{"compound": "TaTi2Se2Te4", "space_group": "P3m1", "method": "rVV10", "mean atomic volume [Å^3/atom]": 27}
{"compound": "MgBaSbH", "space_group": "P4/nmm", "method": "GGA-PBEsol", "mean atomic volume [Å^3/atom]": 24}
{"compound": "Ru3HfC", "space_group": "Pm-3m", "system": "-0.8% biaxial strain in the (110) plane", "method": "r²SCAN", "mean atomic volume [Å^3/atom]": 13}
{"compound": "RbLiGeF6", "space_group": "P312", "system": "+1% biaxial strain in the (11-20) plane", "method": "r²SCAN", "mean atomic volume [Å^3/atom]": 15}
{"compound": "Zn4Sc3Si2", "space_group": "P-62m", "method": "HSE", "mean atomic volume [Å^3/atom]": 17}
{"compound": "UAs", "space_group": "Pm-3m", "method": "rVV10", "mean atomic volume [Å^3/atom]": 23, "lab value": "UAs (Fm-3m): volume 23.96 Å³/atom (diffraction)"}
{"compound": "Al4Pd5Y", "space_group": "P4/mmm", "method": "MACE-MPA-0 (machine-learned potential)", "mean atomic volume [Å^3/atom]": 16}
{"compound": "AlFeSc2C", "space_group": "P4/mmm", "system": "at 9 GPa", "method": "MACE-MPA-0 (machine-learned potential)", "mean atomic volume [Å^3/atom]": 14}
{"compound": "InSc2S", "space_group": "R-3m", "system": "+3% uniaxial strain along [1-100]", "method": "AM05", "mean atomic volume [Å^3/atom]": 21}
{"compound": "Pd3Ti", "space_group": "I4/mmm", "method": "PET-OMat-S (machine-learned potential)", "mean atomic volume [Å^3/atom]": 15, "lab value": "Pd3Ti (Pm-3m): volume 13.94 Å³/atom (diffraction)"}
{"compound": "Cr4GdC4", "space_group": "I4/m", "method": "GGA-PBEsol", "mean atomic volume [Å^3/atom]": 11}
{"compound": "In7Te", "space_group": "Fm-3m", "system": "-0.8% uniaxial strain along [111]", "method": "PET-OMat-S (machine-learned potential)", "mean atomic volume [Å^3/atom]": 29}
{"compound": "Mg6SnO8", "space_group": "Fm-3m", "system": "+1.5% biaxial strain in the (001) plane", "method": "r²SCAN", "mean atomic volume [Å^3/atom]": 11}
{"compound": "Pb6SSe2Te3", "space_group": "C2/m", "method": "PET-MAD-S 1.6 (machine-learned potential)", "mean atomic volume [Å^3/atom]": 32}
{"compound": "Zr2CoGe", "space_group": "P21/m", "system": "-0.5% biaxial strain in the (010) plane", "method": "GGA-PBEsol", "mean atomic volume [Å^3/atom]": 17}
{"compound": "LiNbO3-type zinc metagermanate", "space_group": "R3c", "system": "at 3 GPa", "method": "rigid-ion Morse (force field)", "mean atomic volume [Å^3/atom]": 9}
{"compound": "Nb2BiO6", "space_group": "C2/m", "method": "r²SCAN", "mean atomic volume [Å^3/atom]": 14}
{"compound": "Cd3Be2Se5", "space_group": "Imm2", "method": "r²SCAN", "mean atomic volume [Å^3/atom]": 23}
{"compound": "Mn3W5", "space_group": "P4/mmm", "method": "r²SCAN", "mean atomic volume [Å^3/atom]": 15}
{"compound": "GeSi5", "space_group": "P-3m1", "system": "+2% uniaxial strain along [0001]", "method": "CHGNet 0.3.0 (machine-learned potential)", "mean atomic volume [Å^3/atom]": 21}
{"compound": "L12 TiPt3", "space_group": "Pm-3m", "system": "-1% uniaxial strain along [110]", "method": "r²SCAN", "mean atomic volume [Å^3/atom]": 15, "lab value": "unstrained TiPt3 (Pm-3m): volume 14.80 Å³/atom (diffraction)"}
{"compound": "Ni7Sb", "space_group": "Fm-3m", "method": "r²SCAN", "mean atomic volume [Å^3/atom]": 12}
{"compound": "Pd2B", "space_group": "P6_3/mmc", "method": "HSE", "mean atomic volume [Å^3/atom]": 12, "lab value": "Pd2B (Pnnm): volume 12.47 Å³/atom (diffraction)"}
{"compound": "Ni8MoV", "space_group": "P4/m", "system": "-0.8% uniaxial strain along [100]", "method": "GGA-PBEsol", "mean atomic volume [Å^3/atom]": 11}
{"compound": "HfCuPb", "space_group": "Pnma", "method": "PET-OMat-S (machine-learned potential)", "mean atomic volume [Å^3/atom]": 20}
{"compound": "Al3NO7", "space_group": "R3m", "method": "MACE-MPA-0 (machine-learned potential)", "mean atomic volume [Å^3/atom]": 11}
{"compound": "thallium(I) nitrite", "space_group": "P3_121", "method": "r²SCAN", "mean atomic volume [Å^3/atom]": 16}
{"compound": "Ni2SSe", "space_group": "I-4m2", "method": "GGA-PBEsol", "mean atomic volume [Å^3/atom]": 17}
{"compound": "CuAg3Se2", "space_group": "R32", "system": "-0.5% biaxial strain in the (11-20) plane", "method": "LDA", "mean atomic volume [Å^3/atom]": 19}
{"compound": "C12H6Se6", "space_group": "C2/c", "system": "at 8 GPa", "method": "LDA", "mean atomic volume [Å^3/atom]": 11, "lab value": "C12H6Se6 (C2/c) at ambient pressure: volume 16.01 Å³/atom (295 K, diffraction)"}
{"compound": "GaPb2NaO4", "space_group": "I-42m", "method": "GGA-PBEsol", "mean atomic volume [Å^3/atom]": 17}
{"compound": "D022 Pd3Ta", "system": "+1.6% uniaxial strain along [100]", "method": "SevenNet-l3i5 (machine-learned potential)", "mean atomic volume [Å^3/atom]": 16, "lab value": "unstrained Pd3Ta (I4/mmm): volume 15.01 Å³/atom (diffraction)"}